zirconium digermanide (P6_222, no. 180) by r2SCAN => mass per unit volume 7.230 g/cm^3, mean nearest-neighbour distance 2.783 Å, unit cell dimension a 5.155 Å, c-axis length 7.082 Å, average distance from the Ge site to its 14 nearest neighbors 3.070 Å
CuMnO2 (P-1, no. 2) by LDA+U => largest on-site spin moment 3.667 μB; vs measured: ordered moment = 3.03 μB (triclinic low-temperature crednerite (C-1 setting), for Mn, 4 K, neutron powder diffraction)
Ba2SrRu3O9 (R-3m, no. 166) by r2SCAN => density of states N(E) averaged over approximately EF ± 0.4 eV 0.586 states/eV per atom
titanium tritelluride (P4/mmm, no. 123) by vdW-DF2 => magnetic moment per atom 0.50 μB per atom
Ni4Rh5Zn (P4/mmm, no. 123) by PBEsol (remark: doubtful: two programs disagree under PBEsol) => refractive index at 589 nm 2.188, k at 589 nm 4.693, k at 193 nm 1.791
MgHg2Zn2S5 (C222_1, no. 20) by HSE12s => calculated minimum vertical band gap 1.840 eV
TaCo (R-3m, no. 166) by rSCAN (remark: doubtful: it includes the strain energy of another functional's geometry) => energy relative to the Pnma phase 395.7 meV/atom
infinite-layer SrCuO2 by LAK => ΔEf -2.03 eV atom⁻¹
Ti2PtAl3 (P6_3/mmc, no. 194), +3% (0001) biaxial strain, out-of-plane dimension fixed by PBEsol => density of states N(E) averaged over approximately EF ± 0.4 eV 0.923 states/eV per atom, spin polarization P close to the Fermi level -8.29 %, largest on-site spin moment 0.431 μB, ⟨σ∥⟩ (tension positive) 8.143 GPa
carbon diselenide (Pnma, no. 62), P = 8 GPa by HSE06+D3 => atomic volume 20.2 A^3/atom
Sc4SnPTe2 (P2/m) by r2SCAN => atomic volume 23.9 A^3/atom
TiNiCo6 (P4/mmm, no. 123), P4/mmm atomic arrangement with 67% mixed pairs by N12 => magnetic moment per atom 0.97 μB per atom
SnSi5N8 (Pm, no. 6) by MGGAC => harmonic average of the effective mass of holes over crystal directions 1.214 m0, median optical transition energy 10.65 eV
Ni2CoAl4 (P4/mmm, no. 123) by PBEsol+SOC => density of states N(E) averaged over approximately EF ± 0.2 eV 0.600 states/eV per atom, largest on-site spin moment 0.464 μB, largest magnitude of the atomic orbital moment μL 0.025 μB
CsHgZnSe2 (Cmme, no. 67) by r2SCAN+D4 => atomic volume 31.9 A^3/atom
Zn2GeSnAs4 (I-42m, no. 121) by mBEEF (remark: doubtful: it includes the strain energy of another functional's geometry) => ΔEf -0.21 eV atom⁻¹
BaPb5 (P6/mmm, no. 191) by mBEEF => density of states N(E) averaged over approximately EF ± 0.2 eV 0.474 states/eV per atom
Pt3Te2 (R32, no. 155), biaxially strained by +1.5% in the (11-20) plane by PBEsol => calculated energy gap 0.00 eV
Sc3GeN (Pm-3m, no. 221), P = 12 GPa by WC => density of states N(E) averaged over approximately EF ± 0.2 eV 0.524 states/eV per atom
Sr3Mg2Ag2P4 (P-3m1, no. 164) by HSE06 => calculated minimum vertical band gap 1.336 eV
chlorine (Pbca, no. 61), P = 2 GPa by HSE06+D3 => atomic volume 25.6 A^3/atom; vs measured: Cl (Cmce) at ambient pressure: volume = 28.86 Å³/atom (113 K, diffraction)
Ba4Cu8SnBiAs6 (I-42m) by r2SCAN => mass per unit volume 7.246 g/cm^3, mean nearest-neighbour distance 2.708 Å, unit cell dimension a 6.339 Å, c-axis length 20.93 Å, mean distance between the Cu site and its first-shell neighbors 2.614 Å
SrMoS4 (I4_1/amd, no. 141), biaxially strained by +3% in the (001) plane by r2SCAN => effective mass of electrons 0.64 m0
La3CuSnSe7 (P63), -1% biaxial strain in the (0001) plane by HSE06 => calculated energy gap 2.19 eV
CH3N3O2S (P-1, no. 2), +3% strain along the [001] axis, no transverse cell relaxation by HSE06+D3 => calculated energy gap 5.83 eV
Hf6RuRh (I4/mmm, no. 139) by PBEsol => atomic volume 18.9 A^3/atom
V3In2 (R-3m, no. 166), P = 2 GPa by CHGNet 0.3.0 (machine-learned potential) => atomic volume 16.5 A^3/atom
LaScO2Se (Cmcm) by mBJ (remark: doubtful) => harmonic average of the effective mass of holes over crystal directions 0.801 m0
Sc4W3S (Cmmm, no. 65) by PBEsol => ΔEf 0.33 eV atom⁻¹
Fe5Sn2Si (Cmmm, no. 65), uniaxial strain ∥ [010]: -1.5% by r2SCAN (remark: not the ground state; doubtful: it relaxed to a cell whose proportions differ from the given one's by over 8%) => calculated energy gap 0.00 eV
Ge2H4O2SSe (Pc) by rVV10 => calculated minimum vertical band gap 2.272 eV
B2 MgY (Pm-3m) by PET-OMat-S (machine-learned potential) => atomic volume 27.4 A^3/atom; vs measured: volume = 27.65 Å³/atom (diffraction)